DFT results

[PBEsol] tetragonal Be4CdTe5 (I-4m2, #119), (1 0 0) facet, 6.1 Å thick: computed energy band gap = 0.49 eV
[r2SCAN+SOC] orthorhombic MoReSe4 (Pmmn, #59), sheet, 4-layer-thick film: computed energy band gap = 0.00 eV
[LDA] orthorhombic MgCdZn3Te5 (Imm2, #44), (1 0 0) facet, 6.6 Å thick: computed energy band gap = 1.54 eV
[LDA] orthorhombic TaGeTe4 (Cmc21, #36): computed energy band gap = 0.00 eV
[HSE06] orthorhombic SrPd5Bi2 (Immm, #71), (0 0 1) facet, 17.2 Å thick: computed energy band gap = 0.00 eV
[HSE06] monoclinic SrPb3Ge2Se8 (C2, #5): computed energy band gap = 2.25 eV
[r2SCAN] orthorhombic CsNa2H2F (Immm, #71), (0 1 0) facet, 6.9 Å thick: computed energy band gap = 3.88 eV
[r2SCAN] orthorhombic LaBiO3 (Pnma, #62), (1 0 0) facet, 6.5 Å thick: computed energy band gap = 2.91 eV
[r2SCAN+D3(BJ)-ATM] hexagonal MoZn3 (P63/mmc, #194), (0001) facet, 4.4 Å thick: computed energy band gap = 0.00 eV
[HSEsol] trigonal Nb2CuCS2 (P3m1, #156): computed energy band gap = 0.00 eV
[HSE06] orthorhombic BeGeN2 (Pna21, #33), (0 1 0) facet, 14.8 Å thick: computed energy band gap = 4.03 eV [experiment: bulk BeGeN2 (Pmc21): band gap = 4.9 eV (powder, diffuse reflectance)]
[HSE03+SOC] orthorhombic BaIrIn2 (Cmcm, #63), (0 0 1) facet, 12.1 Å thick: computed energy band gap = 0.00 eV
[HISS] Co5Ni2, (001) film, thickness ≈ 11 Å, indexed as {210} in the underlying cubic cell, Cu substituted for the outermost Co: computed energy band gap = 0.00 eV
[HSE06] Ti7Co6 (R-3m), (10-11) surface, 8.3 Å film: computed energy band gap = 0.00 eV
[GFN1-xTB (tight binding)] orthorhombic Ag2HgBr4 (Fmm2, #42): computed energy band gap = 3.11 eV
[TASK] LiTaO2 (P63/mmc), (11-20) surface, 4.3 Å film: computed energy band gap = 0.60 eV
[r2SCAN] orthorhombic CsCaBr3 (Cmcm, #63), (1 0 0) facet, 8.6 Å thick: computed energy band gap = 4.13 eV
[HSE06] orthorhombic HfSiC2 (Pmc21, #26), (0 1 0) facet, 6.2 Å thick: computed energy band gap = 1.25 eV
[HSE06] tetragonal TiRhCu (I4mm, #107), (1 1 0) facet, 11.1 Å thick: computed energy band gap = 0.00 eV
[PBEsol] cubic W3Cr (Fm-3m, #225), (1 1 0) facet, 4.4 Å thick: computed energy band gap = 0.00 eV
[HSE06] trigonal ZrSn2Se6 (P-31c, #163) (remark: doubtful): computed energy band gap = 0.46 eV
[HSE06] cubic K2IrBr6 (Fm-3m, #225), (1 1 1) facet, 17.6 Å thick: computed energy band gap = 0.00 eV
[r2SCAN] monoclinic LiAuS2 (C2/m, #12), (1 0 0) facet, 10.1 Å thick (remark: doubtful: two programs disagree under PBEsol): computed energy band gap = 0.73 eV
[r2SCAN] tetragonal CeC2 (I4/mmm): computed energy band gap = 0.00 eV [experiment: band gap = 0 eV (CaC2 type, metallic, no gap)]
[HSE06] monoclinic RuSbAs (P21/c, #14), (0 0 1) facet, 11.4 Å thick: computed energy band gap = 0.00 eV
[HSE06] monoclinic Hf2NbWC4 (C2/m, #12): computed energy band gap = 0.00 eV
[r2SCAN] InSbTe4 (C2/m), (010) surface, 6.5 Å film: computed energy band gap = 0.24 eV
[HSE12s+SOC] monoclinic Ca3PdCu (P21/m, #11), (0 1 0) facet, 4.2 Å thick: computed energy band gap = 0.00 eV
[HSE12s] TiPt2Al, (110) film, about 8 Å thick, with Sn for the outermost Al: computed energy band gap = 0.00 eV
[HSE06] rhombohedral Gd2CCl (R-3m, #166), (11-20) facet, 5.5 Å thick: computed energy band gap = 0.00 eV
[HSE06] tetragonal Hf5Rh4Cu (P4/mmm, #123): computed energy band gap = 0.00 eV
[MS0] tetragonal La2Pd2Sn (P4/mbm, #127): computed energy band gap = 0.00 eV